DFT results

We ran hybrid DFT (HSE06) on a neutral Cd vacancy (site 4 of 5) in Cd5ZnS6 in Pm, monoclinic (24 atoms per supercell) and found that its computed widest gap near the Fermi level is 1.760 eV, its computed gap between filled and empty levels is 0.000 eV, its net spin moment of the cell is 2 μB and its largest spin moment on one atom is 0.316 μB.
We ran GW (G₀W₀@r2SCAN) on a neutral In-on-Al antisite defect in InAlSe3 in Cmc2_1, orthorhombic (30 atoms per supercell) and found that its computed widest gap near the Fermi level is 1.974 eV and its computed gap between filled and empty levels is 1.974 eV.
We ran DFT (r2SCAN) on CsBiO2 in C2/c, monoclinic and found that its computed widest gap near the Fermi level is 2.739 eV and its computed gap between filled and empty levels is 2.739 eV.
We ran TM on Ba2SrB2O6 in C2/m, monoclinic and found that its computed widest gap near the Fermi level is 3.568 eV and its computed gap between filled and empty levels is 3.568 eV.
We ran hybrid DFT (HSE06) on a neutral Mg-on-Cd antisite (site 2 of 2) in Mg2CdZnO4 in Pm (32-atom cell) and found that its computed widest gap near the Fermi level is 2.872 eV and its computed gap between filled and empty levels is 2.872 eV.
We ran hybrid DFT (HSE06) on a neutral O vacancy (site 3 of 6) in HfTi2O6 in P1, triclinic (36 atoms per supercell) and found that its computed widest gap near the Fermi level is 2.562 eV, its computed gap between filled and empty levels is 1.605 eV and its largest spin moment on one atom is 0.705 μB.
When a neutral Te vacancy (next to 2 Cd and 2 Hg) in Cd5Hg3Se6Te2 in P1, triclinic (32 atoms per supercell) is calculated with HSEsol, the computed widest gap near the Fermi level is 1.300 eV and the computed gap between filled and empty levels is 1.300 eV.
When Cd substituting for Ga in Ba2InGaO5 in Ima2 (1 in 4) is calculated with vdW-DF2 (remark: doubtful: the moment doesn't fit the electron count, so bands are partly filled on this k-mesh), the computed widest gap near the Fermi level is 1.681 eV and the computed gap between filled and empty levels is 0.000 eV.
We ran hybrid DFT (HSE06) on a Se atom occupying a Te lattice site (site 3 of 4) in Mg3Cd3S2Te4 in P1, triclinic (1/12 substitution) and found that its computed widest gap near the Fermi level is 2.007 eV and its computed gap between filled and empty levels is 2.007 eV.
When a Ru atom occupying a Sn lattice site in černýite (Cu2CdSnS4) (1/4 substitution) is calculated with DFT (r2SCAN), the computed widest gap near the Fermi level is 0.408 eV and the computed gap between filled and empty levels is 0.408 eV. As measured, undoped Cu2CdSnS4 (I-42m) has a band gap of 1.45 eV.
When a neutral In-on-Ga antisite defect (site 2 of 5) in InGa5P2As4 in Cm, monoclinic (36 atoms per supercell) is calculated with B3PW91, the computed widest gap near the Fermi level is 1.803 eV and the computed gap between filled and empty levels is 1.803 eV.
We ran hybrid DFT (HSE06) on an Al atom occupying a Zn lattice site (site 5 of 7) in CdZn7Te8 in P3m1, trigonal (1/21 substitution) and found that its computed widest gap near the Fermi level is 1.618 eV and its computed gap between filled and empty levels is 0.000 eV.